DFT results

[GGA-PBEsol] cubic CuRuCoNi [F4̄3m] (remark: doubtful): average DOS within approximately ±0.2 eV of the Fermi level = 1.293 states/eV per atom, spin polarization near E_F = -39.24 %
[LAK] BaSnNb2O6 [P4/mmm], -3% biaxial strain in the (001) plane: average DOS within approximately ±0.2 eV of the Fermi level = 0.290 states/eV per atom
[GGA-PBE] monoclinic FeZnPBr [Pm]: average DOS within approximately ±0.2 eV of the Fermi level = 0.611 states/eV per atom, largest atomic spin magnetic moment = 2.672 μB
[GGA-PBE] WMo2 [Fmmm], +3.6% shear strain between [100] and [001]: average DOS within approximately ±0.2 eV of the Fermi level = 0.572 states/eV per atom, Fermi velocity averaged over the Fermi surface = 7.256 10⁵ m/s
[GGA-PBE] tetragonal Ni₃Cu₃Al₂ [P4̄m2], (110) biaxial strain, ε_∥ = -1.5%, ε_⊥ = 0: average DOS within approximately ±0.2 eV of the Fermi level = 0.326 states/eV per atom
[r²SCAN] Ta3NbC4 [C2/m], +1.6% uniaxial strain along [010]: average DOS within approximately ±0.2 eV of the Fermi level = 0.329 states/eV per atom, strain energy per atom = 4.462 meV atom⁻¹, uniaxial stress (tension positive) = 8.091 GPa
[DFT-LDA] tetragonal ZnCu₃O₄ [I4mm]: average DOS within approximately ±0.2 eV of the Fermi level = 0.388 states/eV per atom
[DFT-LDA] Ag [Fm-3m]: average DOS within approximately ±0.2 eV of the Fermi level = 0.259 states/eV per atom, Voigt–Reuss–Hill shear modulus = 36.82 GPa, Hill-averaged Young's modulus = 101.3 GPa, second-order elastic constant C11 = 161.3 GPa, second-order elastic constant C12 = 122.8 GPa, second-order elastic constant C44 = 56.68 GPa; vs measured: shear modulus = 29 GPa (fcc), Young's modulus = 75.8 GPa (fcc), C11 = 124 GPa (single crystal, 300 K), C12 = 89.7 GPa (single crystal, 293 K, isothermal), C44 = 46.1 GPa (fcc, 298 K)
[revPBE] B2 FeCo [Pm-3m]: average DOS within approximately ±0.2 eV of the Fermi level = 0.667 states/eV per atom, Fermi velocity averaged over the Fermi surface = 4.093 10⁵ m/s, spin polarization near E_F = -54.28 %, largest atomic spin magnetic moment = 2.840 μB; vs measured: ordered moment = 2.9 μB (for Fe)
[GGA-PBEsol] hexagonal FeCo₂ [P6̄m2], biaxial ε_∥ = +1.2%, (0001) plane: average DOS within approximately ±0.2 eV of the Fermi level = 1.530 states/eV per atom, largest atomic spin magnetic moment = 1.926 μB, strain energy per atom = 4.169 meV atom⁻¹
[GGA-PBE] rock-salt TiN [Fm3̄m]: average DOS within approximately ±0.2 eV of the Fermi level = 0.428 states/eV per atom, Fermi velocity averaged over the Fermi surface = 6.972 10⁵ m/s
[GGA-PBEsol] Mg [Im-3m]: average DOS within approximately ±0.2 eV of the Fermi level = 0.425 states/eV per atom, Fermi velocity averaged over the Fermi surface = 11.01 10⁵ m/s
[vdW-DF-C09] Sr2MnReO6 [Fm-3m] (remark: doubtful): average DOS within approximately ±0.2 eV of the Fermi level = 0.364 states/eV per atom, spin polarization near E_F = -13.03 %, largest atomic spin magnetic moment = 2.871 μB
[GGA-PBE] rhombohedral CdCuS₂ [R3m]: average DOS within approximately ±0.2 eV of the Fermi level = 0.527 states/eV per atom
[r²SCAN] cubic Li₂LaIn [Fm3̄m]: average DOS within approximately ±0.2 eV of the Fermi level = 0.224 states/eV per atom, Fermi velocity averaged over the Fermi surface = 4.065 10⁵ m/s
[DFT-LDA] SbNbAs2Cl2 [P-6m2]: average DOS within approximately ±0.2 eV of the Fermi level = 0.544 states/eV per atom
[GGA-PBE] trigonal InPN₂ [P3m1], at the lattice parameters of InBN₂: average DOS within approximately ±0.2 eV of the Fermi level = 0.452 states/eV per atom, Fermi velocity averaged over the Fermi surface = 3.198 10⁵ m/s
[GGA-PBEsol] PtSn [Pm-3m]: average DOS within approximately ±0.2 eV of the Fermi level = 0.519 states/eV per atom, Fermi velocity averaged over the Fermi surface = 7.252 10⁵ m/s, Voigt–Reuss–Hill shear modulus = 5.13 GPa, Hill-averaged Young's modulus = 15.20 GPa, second-order elastic constant C11 = 154.3 GPa, second-order elastic constant C12 = 137.1 GPa
[GGA-PBE] trigonal AuCoAs₂ [P3̄m1], (101̄0) biaxial strain, ε_∥ = +3%, ε_⊥ = 0: average DOS within approximately ±0.2 eV of the Fermi level = 0.787 states/eV per atom, Fermi velocity averaged over the Fermi surface = 3.671 10⁵ m/s, strain energy per atom = 22.06 meV atom⁻¹, average in-plane normal stress (+ tensile, − compressive) = 6.396 GPa
[GGA-PBE] TeMoO₆, 2D sheet: average DOS within approximately ±0.2 eV of the Fermi level = 0.206 states/eV per atom
[WC] Co [Fm-3m]: average DOS within approximately ±0.2 eV of the Fermi level = 1.138 states/eV per atom, Fermi velocity averaged over the Fermi surface = 3.753 10⁵ m/s, spin polarization near E_F = -72.63 %, largest atomic spin magnetic moment = 1.634 μB; vs measured: Co (cubic close-packed (fcc), nanocrystalline, Fm-3m): ordered moment = 1.8 μB (film, 21.6 nm, for Co, 300 K, SQUID magnetometry)
[r²SCAN] HfZrV2Si4 [Pmm2], at 5 GPa: average DOS within approximately ±0.2 eV of the Fermi level = 0.427 states/eV per atom
[r²SCAN] tetragonal NiCuAl₂ [P4/mmm], biaxial ε_∥ = -1.5%, (110) plane: average DOS within approximately ±0.2 eV of the Fermi level = 0.217 states/eV per atom, Fermi velocity averaged over the Fermi surface = 9.564 10⁵ m/s
[TPSS] hcp La, biaxial ε_∥ = +1.6%, (0001) plane: average DOS within approximately ±0.2 eV of the Fermi level = 2.005 states/eV per atom, Fermi velocity averaged over the Fermi surface = 3.376 10⁵ m/s